Calculated properties

crystal; space group; system; lab value; functional; remark; result
tetragonal germanium disulfide; I-42d, No. 122; -0.5% (110) biaxial strain; -; PBE0@PBE; -; theoretical smallest direct gap 4.394 eV
magnesium metasilicate; C2/m, No. 12; -; MgSiO3 (Pbca): volume 10.40 Å³/atom (diffraction); PBEsol; -; volume 9 Å³/atom
CdSnO2; P4/nmm, No. 129; -; -; r²SCAN+rVV10; -; hole mass (harmonic mean over directions) 0.641 m_e
Ca5Cl2Br8; P4/n, No. 85; keeping the Sr5Cl2Br8 lattice; -; HSE06@PBE; -; theoretical smallest direct gap 5.463 eV
Tl2BiSbSe4; C2/m, No. 12; -1% (010) biaxial strain; -; PBEsol; -; "longest distance from Se to its first shell of neighbours 3.177 Å; strain normal to the (010) plane 0.705 %"
AlInO3; R-3c; -; -; PBE; -; "elastic constant C13 82.78 GPa; elastic constant C33 282.7 GPa; elastic constant C44 83.06 GPa; Poisson's ratio (Hill average) 0.326; longitudinal speed of sound in a polycrystal 6.692 km/s; transverse speed of sound in a polycrystal 3.400 km/s"
CsNdNi4As4; C2/m, No. 12; -; -; MACE-MPA-0 (machine-learned potential); -; volume 20 Å³/atom
InGa2B3N6; P3m1, No. 156; -; -; LDA; -; mean electron mass 0.50 m_e
stannite copper manganese tin sulfide; -; -0.75% (001) biaxial strain; "unstrained Cu2MnSnS4 (tetragonal, I-42m): density 4.343 g/cm³ (X-ray density); unstrained Cu2MnSnS4 (I-42m): a = 5.517, c = 10.806 Å (single crystal, 300 K, single-crystal neutron diffraction)"; PBEsol; -; "lattice constant a 5.375 Å; lattice constant c 10.79 Å; density 4.572 g/cm³; mean distance to the nearest neighbour 2.300 Å; shortest distance from Sn to its first shell of neighbours 2.456 Å; longest distance from Sn to its first shell of neighbours 2.456 Å"
TiGeO4; Pnc2, No. 30; keeping the SnGeO4 lattice; -; PBE; without LO-TO splitting; top optical phonon 675 cm-1
MgScS2I; I-4m2; +1.5% biaxial strain in the (001) plane; -; r2SCAN; -; "lattice constant a 4.333 Å; lattice constant c 14.51 Å; density 3.173 g/cm³; mean distance to the nearest neighbour 2.564 Å; shortest distance from S to its first shell of neighbours 2.426 Å; longest distance from S to its first shell of neighbours 2.477 Å"
Sr2MgWO6; I4/m; -; -; SevenNet-l3i5 (machine-learned potential); -; volume 13 Å³/atom
BiGaSeTe2; -; sheet, on the lattice of BiSbSeTe2; -; PBE; -; "mean distance to the nearest neighbour 2.662 Å; height between the outermost atoms 8.684 Å; mean distance from the Ga site to its 6 nearest neighbours 3.069 Å"
LaNdBi2; R-3m; +3% biaxial strain in the (0001) plane; -; PBE; -; strain normal to the (0001) plane -3.722 %
GaTaSe4; Cmmm, No. 65; -; -; PBE; -; volume 25 Å³/atom
Ca2Cl3Br; P3m1, No. 156; -; -; PET-MAD-S 1.6+D3(BJ) (machine-learned potential); -; "shear modulus (Hill average) 10.20 GPa; Young's modulus (Hill average) 25.76 GPa; elastic constant C11 50.05 GPa; elastic constant C12 11.56 GPa; elastic constant C13 8.77 GPa; elastic constant C33 20.30 GPa"